Computed values

Ni₃Fe₃O₈ (space group R3̄m) / derived from a Pourbaix diagram (r2SCAN+U, with tabulated energies of ions and oxides) / worst-case Pourbaix instability ΔG_pbx normalised per nickel atom (pH = 14, E = 0.6 to 1.5 V) 0.26 eV
Ni₂ScSbO₆ (space group R3) / derived from a Pourbaix diagram (r2SCAN+U, with tabulated energies of ions and oxides) / worst-case Pourbaix instability ΔG_pbx normalised per nickel atom (pH = 14, E = 0.6 to 1.5 V) 0.50 eV
ilmenite NiTiO₃ (space group R3̄) / derived from a Pourbaix diagram (r2SCAN+U, with tabulated energies of ions and oxides) / worst-case Pourbaix instability ΔG_pbx normalised per nickel atom (pH = 14, E = 0.6 to 1.5 V) 0.32 eV